{"formula": "InGa2N2As", "sg": "P3m1", "case": "at 15 GPa", "xc": "HSE06 hybrid DFT", "electronic DOS in a window of about ±0.2 eV centered on the Fermi energy [states/eV per atom]": 0.063}
{"formula": "YC8", "sg": "P6/mmm", "xc": "vdW-DF3-opt2", "electronic DOS in a window of about ±0.2 eV centered on the Fermi energy [states/eV per atom]": 0.190}
{"formula": "orthorhombic HfNbNi", "sg": "#46", "case": "fixed TaNbNi cell", "xc": "SCAN", "electronic DOS in a window of about ±0.2 eV centered on the Fermi energy [states/eV per atom]": 0.935}
{"formula": "BaZnGaSn2", "sg": "I-4m2", "xc": "HSE06 hybrid DFT", "electronic DOS in a window of about ±0.2 eV centered on the Fermi energy [states/eV per atom]": 0.178}
{"formula": "hexagonal Mg2ScZn6", "sg": "#191", "xc": "r2SCAN meta-GGA", "electronic DOS in a window of about ±0.2 eV centered on the Fermi energy [states/eV per atom]": 0.462}
{"formula": "orthorhombic TiNb2Si6", "sg": "#21", "xc": "DFT (PBEsol)", "electronic DOS in a window of about ±0.2 eV centered on the Fermi energy [states/eV per atom]": 0.256, "G_VRH [GPa]": 142.5, "modulus of elasticity (Hill average) [GPa]": 336.9, "polycrystalline Poisson's ratio ν (Hill average)": 0.182, "polycrystalline longitudinal sound velocity [km s⁻¹]": 8.377, "polycrystalline shear wave velocity [km s⁻¹]": 5.222}
{"formula": "monoclinic NiCuAg3", "sg": "#8", "xc": "AM05", "electronic DOS in a window of about ±0.2 eV centered on the Fermi energy [states/eV per atom]": 0.432}
{"formula": "trigonal BaScAu2Ga2", "sg": "#164", "xc": "DFT-LDA", "electronic DOS in a window of about ±0.2 eV centered on the Fermi energy [states/eV per atom]": 0.567}
{"formula": "tetragonal Ti3Cu4", "sg": "#139", "case": "(001) plane strained biaxially by -2%", "measured": "unstrained Ti3Cu4 (I4/mmm): ordered moment 0.17 μB (single crystal, for Ti, 5 K, single-crystal neutron diffraction)", "xc": "DFT (PBEsol)", "electronic DOS in a window of about ±0.2 eV centered on the Fermi energy [states/eV per atom]": 0.523, "spin polarisation in the vicinity of the Fermi level [%]": 0.99, "largest local magnetic moment (spin contribution) [μB]": 0.280, "energy relative to the unstrained structure [meV per atom]": 7.209, "average of the two in-plane principal stresses (tension taken as positive) [GPa]": -4.115}
{"formula": "hexagonal Zr2InN", "sg": "#194", "case": "(11-20) in-plane biaxial strain of +2%, no out-of-plane cell relaxation", "xc": "DFT (PBEsol)", "electronic DOS in a window of about ±0.2 eV centered on the Fermi energy [states/eV per atom]": 0.429, "energy relative to the unstrained structure [meV per atom]": 13.81, "average of the two in-plane principal stresses (tension taken as positive) [GPa]": 6.169}
{"formula": "cubic SrPd7", "sg": "#225", "xc": "r2SCAN meta-GGA", "electronic DOS in a window of about ±0.2 eV centered on the Fermi energy [states/eV per atom]": 1.320}
{"formula": "tetragonal ordered ScTe0.5Se1.5", "sg": "#115", "case": "fixed Y2TeSe3 cell", "xc": "HSE06 hybrid DFT", "electronic DOS in a window of about ±0.2 eV centered on the Fermi energy [states/eV per atom]": 0.197}